Calculated properties

Q: What does GGA-PBEsol give for γ''-NbNi3 (I4/mmm) (remark: without LO-TO splitting)?
A: The top zone-centre optical mode is 245 1/cm.

Task: estimate the BEEF-vdW result for C3BrN (P21/m) (remark: without LO-TO splitting).
Answer: top zone-centre optical mode 2274 1/cm

Q: What does PET-OMat-S (machine-learned potential) give for Ba2CuAu (R3m) (remark: without LO-TO splitting)?
A: The top zone-centre optical mode is 135 1/cm.

Q: What does GGA-PBEsol give for half-Heusler titanium cobalt antimonide ((001)-plane biaxial strain: +1.5%) (remark: without LO-TO splitting)?
A: The top zone-centre optical mode is 261 1/cm.
Measurements on unstrained TiCoSb (half-Heusler, F-43m) find a highest zone-centre phonon of 264 cm⁻¹ (300 K, Raman spectroscopy).

Task: estimate the GGA-PBEsol result for MgTiGa2 (P4/mmm) (remark: without LO-TO splitting).
Answer: top zone-centre optical mode 325 1/cm

Q: What does r2SCAN meta-GGA give for Sn2GeSi9 (P3m1) (remark: without LO-TO splitting)?
A: The top zone-centre optical mode is 480 1/cm.

Q: What does HISS give for WMoIrCo (Pmmm) ((001)-plane biaxial strain: -1.2%) (remark: without LO-TO splitting)?
A: The top zone-centre optical mode is 262 1/cm.

Q: What does DFT-LDA give for CSbO3 (R-3m) (remark: without LO-TO splitting)?
A: The top zone-centre optical mode is 1518 1/cm.